DFT results

- Ba3NiO5 (space group I4/mcm): r2SCAN meta-GGA calculated Eg 0.00 eV
- Ba3OsN3 (space group P63/m): r2SCAN+rVV10 interband spacing to the next-higher band at the electron band edge 0.22 eV, minimum VB1–VB2 splitting over states near the VBM 0.00 eV, lowest hole effective mass in any crystal direction 0.88 m₀, highest hole effective mass in any crystal direction 14.3 m₀, abs(Ev↑ − Ev↓) 0.00 eV, splitting between the top two valence bands at the VBM 0.00 eV
- orthorhombic Ce₃Ge₄Li₄ (space group Immm): r2SCAN+rVV10 cell volume per atom 20.2 Å3/atom [observed: volume 20.66 Å³/atom (200 K, diffraction)]
- monoclinic Dy₃Lu₂Te₇ (space group C2/m): r2SCAN meta-GGA (remark: 4f moments left out) magnetic moment per atom 0.00 μB/atom
- cubic rubidium hexafluorosilicate (space group Fm-3m): HSE06 hybrid DFT calculated minimum direct band gap 9.81 eV
- hexagonal Nb₃NiSe₆ (space group P6₃22): r2SCAN meta-GGA magnetic moment per atom 0.00 μB/atom
- X2-scandium oxyorthosilicate (space group C2/c), Ag in an interstitial position: the study of a defect (r2SCAN, against HSE06's band edges) ΔEf of the defect at midgap under optimal growth conditions for its formation 3.00 eV, energy to form the interstitial from its elemental reservoir at a mid-gap Fermi level 3.00 eV
- Cu3Au-type Ir₃Zr, (110) slab: r2SCAN meta-GGA surface energy σ 2.87 J/m^2
- monoclinic Hg₂Se₃Zn (space group Cc), Cl in an interstitial position: a hydrogen-like model (on r2SCAN+rVV10's band mass) (remark: a hydrogen-like estimate) donor energy level below the bottom of the conduction band 0.00 eV, deepest defect level measured from the nearest band edge 0.00 eV
- tetragonal Pb₃SnTe₄ (space group P4/mmm), (001) slab: r2SCAN+rVV10 depth of the valence band maximum below the vacuum level in semilocal DFT 3.95 eV, E_vac − E_CBM (semilocal DFT) 3.57 eV
- Ho2WO6 (space group P2/c): r2SCAN meta-GGA (remark: 4f levels left out) calculated Eg 3.75 eV
- Na5Np3O12 (space group P-62m): r2SCAN meta-GGA formation enthalpy -2.62 eV/atom
- orthorhombic Ca₂ClNbO₄ (space group Pbcm): r2SCAN meta-GGA r2SCAN electronic dielectric constant 3.27
- Mn7Ge (space group I4mm): r2SCAN meta-GGA crystallographic density Dx 6.75 g/cm³, decomposition energy ΔEd (compound minus competing phases) 63 meV/atom, cohesive energy (E_coh) 3.33 eV/atom, D(EF) 0.76 per eV per atom
- orthorhombic AlCoFe₂ (space group Immm): r2SCAN meta-GGA crystallographic density Dx 6.94 g/cm³, decomposition energy ΔEd (compound minus competing phases) 51 meV/atom, cohesive energy (E_coh) 4.65 eV/atom, D(EF) 0.57 per eV per atom
- trigonal F₆Mn₂Pb (space group P-31m): r2SCAN+U modulus of elasticity in shear 21 GPa, E 57 GPa